First-principles data

DFT-r2SCAN gives Cr2Au5Si (Pbam) (remark: not the ground state) a DOS near EF (about ±0.4 eV) of 0.355 states/eV per atom, a spin polarisation near the Fermi level of 12.73 % and a maximum site-projected spin moment of 3.702 μ_B. r2SCAN+D3(BJ)-ATM gives Ge2H6O2Te (Cmcm) (remark: without LO-TO splitting) a top zone-centre optical mode of 2225 cm^-1. MS-B86bl gives Mg3La4Ge (P4/mmm) (+1% biaxial strain in the (110) plane) a DOS near EF (about ±0.2 eV) of 0.962 states/eV per atom. WC predicts that RhCuAl2 (P4/mmm) has an enthalpy of formation of -0.65 eV atom⁻¹. MACE-MPA-0 (machine-learned potential) predicts that Ni2SiGe (Fm-3m) (P = 12 GPa) has a frequency of the lowest Γ-point optical mode (negative values denote imaginary frequencies) of 134.8 cm^-1. PET-OMat-S+D3(BJ) (machine-learned potential) predicts that Ag2B2S3Se (P1) (P1-ordered, unlike-pair fraction 40%) has a volume per atom of 16.3 Å³ per atom. DFT-PBEsol predicts that Zn2SiO4-V (biaxial ε∥ = -2.4%, (100) plane) has a volume per atom of 9.7 Å³ per atom. In experiments on unstrained Zn2SiO4 (Imma), the volume is 9.90 Å³/atom (diffraction). DFT-PBEsol predicts that ScTi3Bi2P2 (P3m1) (P3m1 order with 24% unlike pairs) has a calculated band gap of 0.00 eV.